DFT results

With DD-r2SCANH, we obtain for CdZn3O4 (R3m) (at 3 GPa) a computed VBM–CBM gap of 2.1 eV. In experiments on CdZn3O4 (alloy, P63mc), the band gap is 2.46 eV (film, near-band-edge luminescence). With PBEsol, we obtain for Hg4Zn4S7Se (P3m1) a bulk modulus B_0 of 65 GPa. With vdW-DF-cx, we obtain for D019 YMg3 (P6_3/mmc) a DOS within ~0.2 eV of E_F of 0.851 states/eV per atom. Calculations on FeRb2Br4 (I4/mmm) with PBEsol+DMFT (remark: not the ground state) yield a computed VBM–CBM gap of 2.5 eV. Calculations on MgCd2ZnTe4 (R3m) with AM05 yield a computed VBM–CBM gap of 0.9 eV. Calculations on YAlO3 (Pmc21) with LDA yield a volume of 11 Å³/atom. In experiments on YAlO3 (P63/mmc), the volume is 12.34 Å³/atom (diffraction). Calculations on Ga2PSb (C2/m) with PET-OMAD-S (machine-learned potential) (remark: doubtful) yield an E_form of 0.0 eV per atom. With PET-OMAD-S (machine-learned potential), we obtain for B1 AlN (-1.6% uniaxial strain along [111]) an elastic strain energy of 4.324 meV atom⁻¹ and a uniaxial stress (tension positive) of -10.39 GPa. Calculations on ZnAg2Au (I4/mmm) (on the lattice of AuCu2Zn) with HSE06 yield a computed VBM–CBM gap of 0.0 eV. Calculations on Al3GaN3P (Cm) with PET-MAD-S 1.6 (machine-learned potential) yield a modulus of rigidity (Hill average) of 88.34 GPa, a polycrystalline Young's modulus (Hill) of 223.3 GPa, a highest Γ-point phonon frequency of the simulation cell of 678.7 cm^-1, an enthalpy of mixing ΔH_mix from the Cm end members Ga4N3P and Al4N3P of 4.863 meV atom⁻¹, a ν (Hill average) of 0.264 and an empirical-model Hv of 13.34 GPa. Calculations on ZnSrBaTeO6 (F-43m) with SevenNet-0 (machine-learned potential) yield a longitudinal wave velocity of the polycrystalline aggregate of 5.369 km/s, a transverse wave speed c_T in a polycrystalline solid of 2.805 km/s and a Debye temperature from elastic constants of 391.6 K. Calculations on YHBr2 (P6_3/mmc) (+2.4% biaxial strain in the (0001) plane) with PET-MAD-S 1.6+D3(BJ) (machine-learned potential) (remark: without LO-TO splitting) yield a top zone-centre optical mode of 1034 cm^-1. With r2SCAN+SOC, we obtain for BiMgBaBr (R-3m) (remark: doubtful) a m_e* of 0.22 m0. Calculations on HgPb3STe3 (R3m) with WC (remark: doubtful: the gap is so narrow that the bands may be crossed or inverted) yield a computed VBM–CBM gap of 0.1 eV. With PET-OMat-S (machine-learned potential), we obtain for ZnCdMg2O4 (P-4m2) (at 6 GPa) a lattice thermal conductivity (κ_xx + κ_yy + κ_zz)/3 at room temperature of 19.13 W/m·K, a lattice thermal conductivity κ_⊥ (normal to c) at room temperature of 24.38 W/m·K, a κ_L along the c axis at room temperature of 8.634 W/m·K and an average κ_L at room temperature (isotopically pure) of 20.36 W/m·K. With HSE06, we obtain for B2PSb (R3m) (+4.5% biaxial strain in the (11-20) plane) a computed VBM–CBM gap of 0.6 eV.